Compound & Symmetry & Case & Theory & Remark & Computed E$_{gap}$ [eV] & measured \\
\hline
GaPO$_4$ & I-4, tetragonal & - & HSE06@PBE & - & 6.75 & GaPO4 (P3121): band gap = 7.1 eV \\
ZnHgSiSe$_2$S$_2$ & P-4, tetragonal & superlattice period 2 + 2 & GGA-PBEsol & - & 1.11 & - \\
AlGaScN$_3$ & I4mm, tetragonal & - & HSE & - & 1.96 & - \\
Nb3Au & Pm-3n & - & DFT-LDA & - & 0.00 & band gap = 0 eV (A15, a metal, no gap) \\
WSeTe & - & nanosheet & HSE06@PBE & - & 1.93 & - \\
WSSe & - & sheet & GGA-PBE & - & 1.80 & - \\
MoS$_2$ & - & nanosheet & MS2 & - & 1.80 & - \\
full-Heusler FeCo$_2$Ge & - & - & DFT-LDA & - & 0.00 & - \\
Zn$_2$SeTe & P-4m2, tetragonal & - & AM05 & - & 0.95 & ZnSe0.5Te0.5 (alloy, F-43m): band gap = 2.3 eV \\
anatase HfO$_2$ & I4$_1$/amd, tetragonal & - & GGA-PBEsol & doubtful & 4.39 & HfO2 (phase not stated): band gap = 5.8 eV (approximate value) \\
BiSbSe$_3$ & - & nanosheet, bilayer, 0° twist, Se atop Sb & MS2 & - & 0.59 & - \\
BeBr$_2$ & Ibam, orthorhombic & - & HSE06@PBE & - & 6.53 & - \\
Bi$_2$O$_2$Te & I4/mmm, tetragonal & - & GGA-PBEsol & - & 0.00 & - \\
InTe & - & nanosheet, 180°-twisted bilayer with Te in the hollow position & PBE+D3(BJ) & - & 0.94 & - \\
ZnPbHg2S2Te2 & P3m1 & 3 + 3 superlattice & PBE+D3 & - & 0.00 & - \\
MoWSe$_2$S$_2$ & P-6m2, hexagonal & superlattice period 2 + 2 & r²SCAN+rVV10 & - & 0.91 & MoWSe2S2 (alloy, P63/mmc): optical gap = 1.74 eV (nanostructure, UV-Vis absorbance) \\
GeBiSbS$_4$ & - & nanosheet, bilayer, 0° twist, S atop Ge & HSE03 & doubtful: the step to a band edge, which was taken from another method's bands, may not hold here & 0.00 & - \\
LaYO3 & P-3m1 & 2 + 2 superlattice & GW (G0W0 from PBE) & - & 5.80 & - \\
Mo4S4Se3Te & Pm & - & rSCAN & - & 0.64 & - \\
FeCo$_2$BSn & P4/mmm, tetragonal & - & GGA-PBE & - & 0.00 & - \\
InAlGa2O6 & Pm & 2/2 superlattice & HSE06@PBE & - & 3.61 & - \\
WTiSe$_4$ & P-6m2, hexagonal & - & r²SCAN+D3(BJ) & - & 0.00 & - \\
TiSeS & P3m1, trigonal & superlattice period 3 + 3 & r²SCAN+D3(BJ) & - & 0.00 & - \\
Al$_4$WTi & F-43m, cubic & - & r²SCAN & - & 0.00 & - \\